Calculated properties

## CsRb2TlAt4 (R-3m)
r²SCAN+rVV10 results
formation energy: -1.28 eV/atom

## vanadium silicide VSi2 (I4/mmm)
r2SCAN meta-GGA results
volume: 12.6 Å³/atom
measured: VSi2 (P6422): volume 12.82 Å³/atom (diffraction)

## vanadium cobalt nickel silicide V3CoNi2Si3 (Amm2)
DFT (PBEsol) results
largest atomic moment: 0.58 μB
magnetisation: 0.00 T
size of the spin polarisation at Fermi level: 0.00 %
lead of parallel spins over the best other order: -12 meV per magnetic atom

## AgAlO2 (I-42d)
r2SCAN meta-GGA results
bulk modulus: 125 GPa